Simulation summary

Within PBEsol, Ga5P3As2 [Cm] (at 2 GPa) is found to have a volume per atom of 20.6 Å³/atom.

Hf6Nb2VIn3 [Cmmm] was studied in r2SCAN, where its magnetic moment equals 0.17 μB per atom.

When GaP (P63mc) is measured, the band gap is 2.19 eV (nanostructure, film, 10 K, photoluminescence excitation). Within DD-RSH-CAM, wurtzite gallium monophosphide (+1.6% axial strain in the [11-20] direction) is found to have a calculated lowest direct bandgap of 2.033 eV.

Within HSE06+BSE, rhombohedral SrClBr [R-3m, rhombohedral] (+1% biaxial (11-20) strain at constant perpendicular cell length) is found to have an index of refraction at 589 nm (excitons included) of 1.906.

Sc2RhZn [P4/mmm] was studied in r2SCAN, where its formation energy from the elements equals -0.75 eV/atom.

Experimentally, GaNbO4 (C2) has a volume of 12.59 Å³/atom (diffraction). GaNbO4 [P21212] was studied in MS1, where its volume per atom equals 11.0 Å³/atom.

Within LDA, tetragonal As3O4I [P4/mmm, tetragonal] is found to have a volume per atom of 14.4 Å³/atom.

delafossite YCuO2 [R-3m, rhombohedral] was studied in DD-RSH-CAM, where its calculated lowest direct bandgap equals 5.015 eV and its median optical excitation energy equals 9.777 eV.

hexagonal ScTi5 [P-62m, hexagonal] was studied in vdW-DF, where its volume per atom equals 18.8 Å³/atom.

Within PBEsol, rhombohedral In2B3AsBi4 [R3m, rhombohedral] is found to have a density of electronic states g(E) within roughly 0.2 eV on either side of the Fermi level of 0.380 states/eV per atom.

Within TASK, trigonal IrRh5Ni3 [P31m, trigonal] (in the unit cell of Co5IrNi3) is found to have a density of electronic states g(E) within roughly 0.2 eV on either side of the Fermi level of 1.214 states/eV per atom.

monoclinic AlIn3Ga2As2P4 [C2, monoclinic] was studied in PBEsol, where its empirical Vickers hardness estimate equals 5.545 GPa, its longitudinal wave speed c_L in a polycrystal equals 5.090 km/s, its polycrystalline shear wave velocity equals 2.819 km/s and its Debye temperature Θ_D from the average sound velocity equals 326.5 K.